{"formula": "L12 MnPt3", "sg": "Pm-3m", "case": "fixed Pt3Zn cell", "xc": "PBE", "remark": "doubtful", "mean Fermi speed [10⁵ m/s]": 3.892}
{"formula": "BaS", "sg": "P63/mmc", "case": "starting from the wurtzite structure", "measured": "BaS (Fm-3m): volume 32.58 Å³/atom (diffraction)", "xc": "PET-OMAD-S (machine-learned potential)", "mean atomic volume [A^3/atom]": 38.7}
{"formula": "Ni9PdFeMn", "sg": "P4mm", "xc": "PET-OMat-S (machine-learned potential)", "elastic stiffness constant C44 [GPa]": 120.5, "Poisson's ratio (Hill)": 0.293, "longitudinal wave speed cL in a polycrystal [km/s]": 5.738, "isotropic aggregate VS [km/s]": 3.105, "Debye temperature from elastic constants [K]": 457.9}
{"formula": "HfMoCN", "sg": "P-6", "xc": "PBEsol", "mean atomic volume [A^3/atom]": 11.7}
{"formula": "CrPdAgF6", "sg": "P-31c", "xc": "r²SCAN", "total magnetic moment per atom [μB per atom]": 0.56}
{"formula": "Nb2CoSr3O9", "sg": "C2", "xc": "PBE+U", "length of lattice vector a [Å]": 9.934, "unit-cell parameter b [Å]": 5.725, "unit cell dimension c [Å]": 7.050, "conventional unit cell angle β [°]": 90.00}
{"formula": "Ta2VC3", "sg": "Immm", "case": "-1.2% biaxial strain in the (001) plane", "xc": "MACE-MPA-0 (machine-learned potential)", "mean atomic volume [A^3/atom]": 10.4}
{"formula": "H-LaBO3", "xc": "RPBE", "computed energy gap [eV]": 4.09}
{"formula": "ordered K0.5Na1.5Ga3", "sg": "I4mm", "case": "-1.5% isotropic strain within the (001) plane", "xc": "LDA", "mean atomic volume [A^3/atom]": 22.3}
{"formula": "ordered W0.5Mo0.5Se0.25S1.75", "sg": "Cm", "xc": "PBE+D3(BJ)", "length of lattice vector a [Å]": 24.99, "unit-cell parameter b [Å]": 3.166, "unit cell dimension c [Å]": 5.481, "density [g/cc]": 6.773, "⟨dNN⟩ [Å]": 2.413, "conventional unit cell angle β [°]": 102.7}
{"formula": "HgLa4SrSe8", "sg": "I-4", "xc": "PBE", "heat of formation [eV atom⁻¹]": -1.72}
{"formula": "Li2CuO2", "sg": "C2/m", "measured": "Li2CuO2 (Immm): formation enthalpy -780.6 kJ/mol, or -1.618 eV/atom (powder, 298 K, HCl solution calorimetry at room temperature)", "xc": "LDA", "heat of formation [eV atom⁻¹]": -1.52}
{"formula": "ordered Cd0.5Hg0.5S", "sg": "P3m1", "xc": "PBE+D3(BJ)", "heat of formation [eV atom⁻¹]": -0.47}
{"formula": "Ni2FeMn", "sg": "Imm2", "case": "-1% isotropic strain within the (100) plane", "xc": "PBEsol", "total magnetic moment per atom [μB per atom]": 0.00}
{"formula": "NbOSe", "sg": "Cmmm", "xc": "WC", "mean atomic volume [A^3/atom]": 16.5}
{"formula": "CdO", "sg": "P42/mnm", "measured": "CdO (Fm-3m): volume 12.94 Å³/atom (diffraction)", "xc": "PBE+D4", "mean atomic volume [A^3/atom]": 17.5}